Q: What does MACE-MPA-0 (machine-learned potential) give for CoNi2Ge6 in Immm?
A: The volume is 15.7 Å³/atom.

Task: estimate the PET-OMat-S (machine-learned potential) result for Na2LiS3 in Amm2.
Answer: volume 21.1 Å³/atom

Task: estimate the DFT (PBE) result for HfZr in C2/m.
Answer: volume 22.9 Å³/atom

Task: estimate the DFT (PBEsol) result for wurtzite mercury selenide.
Answer: volume 29.1 Å³/atom
In experiments on HgSe (F-43m), the volume is 28.15 Å³/atom (diffraction).

Q: What does SevenNet-0 (machine-learned potential) give for GeSiN2O in Cc?
A: The volume is 13.2 Å³/atom.

Task: estimate the DFT (PBE) result for trigonal AlGa2PAs2 in P3m1.
Answer: volume 22.7 Å³/atom

Task: estimate the DFT (PBE) result for monoclinic Sb2SeTe2 in Cm.
Answer: volume 32.8 Å³/atom
Experiment gives Sb2SeTe2 (R-3m) a volume of 30.32 Å³/atom (302 K, diffraction).

Q: What does rev-vdW-DF2 give for monoclinic ordered Sn0.5Ge0.5Se0.5Te0.5 in Pm?
A: The volume is 27.8 Å³/atom.

Task: estimate the DFT (PBE) result for Hf2TiC3 in P-3m1.
Answer: volume 11.8 Å³/atom

Q: What does DFT-LDA give for ZrHf2TiO8 in Pm?
A: The volume is 19.2 Å³/atom.

Task: estimate the DFT (PBEsol) result for alpha-PbO2-type germanium dioxide.
Answer: volume 9.3 Å³/atom
Experimentally, GeO2 (P42/mnm) has a volume of 9.21 Å³/atom (diffraction).

Task: estimate the DFT (PBEsol) result for collapsed tetragonal Ca122.
Answer: volume 15.9 Å³/atom

Q: What does PET-MAD-S 1.6 (machine-learned potential) give for monoclinic Ge2Sc2Se2Te3 in Cm?
A: The volume is 27.2 Å³/atom.

Task: estimate the DFT (PBE) result for hcp Zn in P63/mmc.
Answer: volume 15.2 Å³/atom
As measured, it has a volume of 15.21 Å³/atom (diffraction).

Q: What does MACE-MPA-0+D3(BJ) (machine-learned potential) give for β-InSe in P63/mmc?
A: The volume is 30.4 Å³/atom.

Q: What does DFT-LDA give for alpha-tin in Fd-3m?
A: The volume is 34.3 Å³/atom.
When it is measured, the volume is 34.19 Å³/atom (diffraction).

Q: What does MACE-MPA-0+D3(BJ) (machine-learned potential) give for monoclinic ZrO2 in P21/c?
A: The volume is 12.1 Å³/atom.
Experimentally, ZrO2 (P21/c) has a volume of 11.72 Å³/atom (diffraction).

Q: What does Stillinger-Weber (force field) give for orthorhombic ordered Zn0.25Cd0.75S0.5Se0.5 in Fmm2?
A: The volume is 24.9 Å³/atom.

Task: estimate the MACE-MPA-0 (machine-learned potential) result for thortveitite-type indium disilicate.
Answer: volume 12.4 Å³/atom
In the lab, In2Si2O7 (C2/m) shows a volume of 11.89 Å³/atom (300 K, diffraction).

Task: estimate the PET-MAD-S 1.6 (machine-learned potential) result for trigonal NbTaN in P3m1.
Answer: volume 13.5 Å³/atom

Q: What does r2SCAN meta-GGA give for tetragonal NbTaMgO6 in P-42_1m?
A: The volume is 11.4 Å³/atom.

Q: What does DFT (PBEsol) give for cubic BiSb (bismuth antimonide) in Pm-3m?
A: The volume is 28.1 Å³/atom.

Q: What does PET-MAD-S 1.6+D3(BJ) (machine-learned potential) give for HfTiBrCl7 in P1?
A: The volume is 26.7 Å³/atom.

Q: What does DFT (PBE) give for zinc-blende GaAs in F-43m?
A: The volume is 23.7 Å³/atom.
In experiments on GaAs (F-43m), the volume is 22.59 Å³/atom (diffraction).